Calculated properties

1T-Li2MnO2 was studied in r2SCAN+U, where its calculated Eg^dir equals 3.46 eV.

Within HSE, barium tetrahydroaluminate (P4/mnc, #128) is found to have a calculated Eg^dir of 3.37 eV.

MgCdSe2 (P-4m2, #115) was studied in HSE, where its calculated Eg^dir equals 2.49 eV and its bandgap calculated with spin–orbit coupling (SOC) equals 2.36 eV.

Within HSE, Li2GeO3 (Cmc21) is found to have a calculated Eg^dir of 5.72 eV. In the lab, it shows an optical gap of 6.0 eV.

(C6H16O2N2)(HI2O6)(IO3) (P21) was studied in HSE, where its calculated Eg^dir equals 4.75 eV.

ScHBr2 (P63/mmc, #194) was studied in HSE, where its calculated Eg^dir equals 3.77 eV.

Li2BiS3 (P-1) was studied in HSE, where its calculated Eg^dir equals 2.11 eV and its bandgap calculated with spin–orbit coupling (SOC) equals 1.77 eV.

SrAl2Ge2O8 (P-3, #147) was studied in HSE, where its calculated Eg^dir equals 5.86 eV and its bandgap calculated with spin–orbit coupling (SOC) equals 5.73 eV.

Within r2SCAN+U+rVV10, chalcophanite (ZnMn3O7·3H2O) is found to have a calculated Eg^dir of 2.35 eV.

Cu2TeS (Pca21, #29) was studied in HSE, where its calculated Eg^dir equals 0.81 eV.

tetragonal Sr2ZnMoO6 was studied in HSE, where its calculated Eg^dir equals 3.79 eV.

Within HSE, Sc3Al5O12 (Ia-3d) is found to have a calculated Eg^dir of 5.87 eV.

Within HSE, orthorhombic barium bromide (Pnma, #62) is found to have a calculated Eg^dir of 5.34 eV.

Within HSE, K2Mg3H8 (Cmmm) is found to have a calculated Eg^dir of 4.85 eV.

Cs3OBr (P63/mmc, #194) was studied in HSE, where its calculated Eg^dir equals 2.88 eV.

beryllium sulfate (I-4, #82) was studied in HSE, where its calculated Eg^dir equals 9.35 eV.